{"formula": "rocksalt CaTe", "xc": "DFT-PBE", "volume [Å^3/atom]": 32.8, "experiment": "volume 31.93 Å³/atom (diffraction)"}
{"formula": "MoO2", "sg": "I4_1md, No. 109", "xc": "DFT-PBE", "volume [Å^3/atom]": 11.3, "experiment": "MoO2 (P21/c): volume 10.96 Å³/atom (diffraction)"}
{"formula": "SrAgSF", "sg": "P4/nmm, No. 129", "case": "-2.4% [001] uniaxial strain", "xc": "PBEsol+D3(BJ)", "volume [Å^3/atom]": 17.3}
{"formula": "TaNbO5", "sg": "Pm, No. 6", "xc": "PET-OMAD-S (machine-learned potential)", "volume [Å^3/atom]": 13.8}
{"formula": "Mo2RuCo", "sg": "P4/mmm, No. 123", "xc": "MACE-MPA-0 (machine-learned potential)", "volume [Å^3/atom]": 14.0}
{"formula": "MoCrC2", "sg": "P6_3/mmc, No. 194", "case": "+0.5% (0001) biaxial strain", "xc": "DFT-PBEsol", "volume [Å^3/atom]": 9.3}
{"formula": "ZrS2", "sg": "P6_3/mmc, No. 194", "xc": "DFT (LDA)", "volume [Å^3/atom]": 20.7}
{"formula": "ordered InP0.5Sb0.5", "sg": "P-4m2, No. 115", "xc": "DFT (LDA)", "volume [Å^3/atom]": 29.0}
{"formula": "O3-NaCoO2", "sg": "R-3m", "xc": "revPBE", "volume [Å^3/atom]": 9.9}
{"formula": "PbCaHfSnO6", "sg": "F-43m, No. 216", "xc": "MACE-MPA-0+D3(BJ) (machine-learned potential)", "volume [Å^3/atom]": 13.6}
{"formula": "ordered Ti0.5Zr0.5C", "sg": "P4/mmm, No. 123", "xc": "PET-MAD-S 1.6 (machine-learned potential)", "volume [Å^3/atom]": 11.8}
{"formula": "TlAlSSe", "sg": "P4/mmm, No. 123", "xc": "PET-OMat-S (machine-learned potential)", "volume [Å^3/atom]": 23.4}